DFT results

rVV10 predicts that AlInSi2S6 in Cm has a calculated band gap of 1.24 eV.

GGA-PBEsol gives HgZn2STe2 in Imm2 a calculated band gap of 0.21 eV.

HSE06 gives Ca2Sn3O8 in C2/m a calculated band gap of 4.37 eV.

TPSS gives F in Cmce (at 2 gigapascals) a calculated band gap of 3.43 eV.

vdW-DF2 gives CoNiP in P4/nmm a calculated band gap of 0.00 eV.

HSE06 predicts that WSbO4 in Pnc2 (in the WBiO4 lattice) has a calculated band gap of 0.00 eV.

HSE06 predicts that AlPd2TiSr in I-4m2 (in the SrScPd2Al lattice) has a calculated band gap of 0.00 eV.

PBEsol+DMFT predicts that Ga3NiHf2 in R-3m has a calculated band gap of 0.00 eV.

HSE06 predicts that TaNa3Se2Po2 in Fmm2 has a calculated band gap of 1.33 eV.

HSE06 gives NaInAs2O7 in C2 a calculated band gap of 4.57 eV.

LDA gives Ti3C2N in P-3m1 (under uniaxial strain of +0.8% in the [1-100] direction) a calculated band gap of 0.00 eV.

HISS gives MgZn3O4 in P-43m a calculated band gap of 4.02 eV. Measurements on Mg0.25Zn0.75O (alloy, wurtzite, P63mc) find a band gap of 3.8 eV (film, 300 K, optical absorption).

r2SCAN0 gives ordered Zn0.25Cd0.5Hg0.25S0.75Se0.25 in Pm a calculated band gap of 2.34 eV.

r2SCAN+D3(BJ)-ATM predicts that RhIrLa2 in Fm-3m has a calculated band gap of 0.00 eV.

HSE06 gives Mg2SrCs2S4 in C2/m a calculated band gap of 3.74 eV.

HSE12s gives Al2MoTi5C4 in P3m1 a calculated band gap of 0.00 eV.

HSE06 gives HgNa3F6 in R3 (remark: doubtful: a missing or small moment may come from starting with too little spin, or none) a calculated band gap of 0.00 eV.

SG4 gives ordered AlSeBr0.25Cl0.25I0.5 in P1 a calculated band gap of 1.82 eV.

B3PW91 predicts that SnPb3S2Se2 in Cm (remark: doubtful: the cells may differ in a second way, such as a distortion that only some of them made, so their differences needn't come from the stated change) has a calculated band gap of 1.06 eV.

DD-RSH-CAM predicts that PdRbO6Br in P312 has a calculated band gap of 4.89 eV.

MN15-L gives BiScO3 in C2/m a calculated band gap of 2.56 eV.

HSE06 predicts that PdSrTe in I41md has a calculated band gap of 0.64 eV.

HSE06 gives TlLi3 in Fm-3m (at 1.5 gigapascals) a calculated band gap of 0.00 eV.

HSE06 gives CoLaSi3 in Fmm2 a calculated band gap of 0.00 eV.

HSE06 predicts that CdHgSTe in Cm (+3.6% shear strain between [010] and [001]) has a calculated band gap of 0.63 eV.

r²SCAN gives Pb2O3 in P21/c a calculated band gap of 1.41 eV.

DD-RSH-CAM predicts that 4H-SnS2 in P63mc (under biaxial strain of +3% in the (0001) plane) has a calculated band gap of 2.06 eV. In the lab, unstrained SnS2 (4-layer polytype, P63mc) shows a band gap of 2.22 eV (optical absorption).

GGA-PBEsol predicts that In3RuFe2 in P4/mmm has a calculated band gap of 0.00 eV.

HSE06 predicts that NbRuSi in P4/nmm (on the lattice of NbCoSi) has a calculated band gap of 0.00 eV. Experiment gives unstrained NbRuSi (TiFeSi type, oI36, Ima2) a band gap of 0 eV (a metal, no gap).

HSE06 predicts that Ba2MnTeO6 in Fm-3m (remark: not the ground state) has a calculated band gap of 2.31 eV.

HSE06 gives Al4Rh3Cu in Pmmm a calculated band gap of 0.00 eV.

vdW-DF2 gives CO2 phase I a calculated band gap of 6.44 eV.